wurtzite CdTe, (101̄0) surface plane, film 15.9 angstroms in thickness
functional: PBE
remark: doubtful: it includes the strain energy of another functional's geometry
surface energy: 0.2 J/m2

WTiO₄ in Cm, #8, Nb dopant on a W site (Nb_W) (site 1 of 2), doped with 25% niobium
functional: PBEsol
lattice constant a: 12.27 Å
lattice constant b: 3.865 Å
lattice constant c: 6.550 Å
mean distance from the doped site to its 6 nearest neighbours: 2.032 Å
change in volume per atom: 1.813 %

Sr₂TiTaO₆ in P4/mmm, #123, neutral H interstitial defect (Hᵢ), 30-atom cell, chemical potentials of the pure elements
functional: SevenNet-l3i5 (machine-learned potential)
formation energy: 2.4 eV

hexagonal CoNiP
functional: PBE
calculated band gap: 0.0 eV

rocksalt ScN in Fm3̄m, #225
functional: PBEsol
Poisson's ratio (Hill average): 0.190
longitudinal speed of sound in a polycrystal: 9.969 km/s
transverse speed of sound in a polycrystal: 6.165 km/s
elastic Debye temperature: 906.6 K
lab value: Debye temperature 721 K

InGaP2 in P3m1, (11-20) surface, 8.0 Å film
functional: PBEsol
ionization energy: 5.4 eV

HfTiGe2Te8 in Cm
functional: optB88-vdW
remark: doubtful: it includes the strain energy of another functional's geometry
formation energy: -0.4 eV/atom

Fe in Fm3̄m, #225, (0 0 1) surface plane, film 15.3 angstroms in thickness
functional: PBEsol
remark: doubtful
surface energy: 3.8 J/m2
lab value: Fe (Im-3m): mean surface energy 2 J/m²

H3AlS3 in P212121, neutral S vacancy (site 1 of 3), 28-atom cell
functional: revPBE+D3(BJ)
calculated widest gap near the Fermi level: 2.817 eV
calculated gap between filled and empty levels: 2.817 eV

MoNiSi, (110) film, thickness ≈ 10 Å, indices referred to the ordered cell, Nb substituted for the outermost Mo
functional: r2SCAN
calculated band gap: 0.0 eV

AuGaTe₂ in R3m, #160
functional: MACE-MPA-0 (machine-learned potential)
lowest optical phonon at the zone centre (negative if imaginary): 29.89 cm⁻¹

NbMoSe₃Te in P3m1, #156, As dopant on a Se site (As_Se) (site 1 of 3), substitution level 1/12
functional: r2SCAN+D3(BJ)
lattice constant a: 3.443 Å
lattice constant c: 13.01 Å
mean distance from the doped site to its 3 nearest neighbours: 2.542 Å
change in volume per atom: -0.836 %

CdSbS₂Br in C2/m, #12, Se dopant on a Br site (Se_Br), doped with 25% selenium
functional: AM05
calculated widest gap near the Fermi level: 1.175 eV
calculated gap between filled and empty levels: 0.020 eV

Al₂SbBi in Pm, #6, neutral Sb vacancy (V_Sb) (site 1 of 3), 24-atom cell, chemical potentials of the pure elements
functional: PBE+D3
remark: doubtful: it includes the strain energy of another functional's geometry
formation energy: 3.1 eV

AlAs
functional: PW91
volume: 23 Å³/atom
lab value: volume 22.67 Å³/atom (diffraction)

Fe₂Co₃ in I4/mmm, #139, (0 0 1) surface plane, film 7.1 angstroms in thickness
functional: MEAM (force field)
surface energy: 2.7 J/m2

Sn₃ZnO₄ in Pmm2, #25, sheet, thickness 1 layer
functional: r2SCAN+D3(BJ)
cleavage energy: 0.4 J/m2

InGaS₃ in R32, #155
functional: PET-MAD-S 1.6 (machine-learned potential)
shear modulus (Hill average): 26.36 GPa
Young's modulus (Hill average): 71.90 GPa
elastic constant C11: 138.4 GPa
elastic constant C12: 81.45 GPa
elastic constant C13: 54.70 GPa
elastic constant C33: 135.8 GPa

2H-WS₂ in P6₃/mmc, #194, sheet, 3-layer stack
functional: rev-vdW-DF2
cleavage energy: 0.4 J/m2

In3Ga2P3Sb2 in Cm, neutral P-on-Ga antisite (site 2 of 2), 30-atom cell, from the pure elements
functional: rSCAN
remark: doubtful: it includes the strain energy of another functional's geometry
formation energy: 2.3 eV

LiCoPO₄ in I4̄, #82, (1 0 0) surface plane, film 11.9 angstroms in thickness
functional: WC
remark: doubtful: it includes the strain energy of another functional's geometry
surface energy: 0.8 J/m2

CoCu2 in I4/mmm, (100) surface, 3.7 Å film
functional: PBEsol
mean distance to the nearest neighbour: 2.356 Å
distance between the film's outermost nuclei: 2.422 Å
shortest distance between two atoms: 2.080 Å

GaB₂AsSb₂ in P3m1, #156, Si dopant on a B site (Si_B) (next to 3 As and 1 Sb), substitution level 1/8
functional: r2SCAN
substitution energy: -0.3 eV

ordered Sc₀.₂₅In₀.₂₅Al₀.₅N in P2/m, #10, neutral Sc-on-Al antisite defect (Sc_Al) (site 1 of 2), simulation box of 32 atoms
functional: HSEsol
calculated widest gap near the Fermi level: 2.903 eV
calculated gap between filled and empty levels: 2.903 eV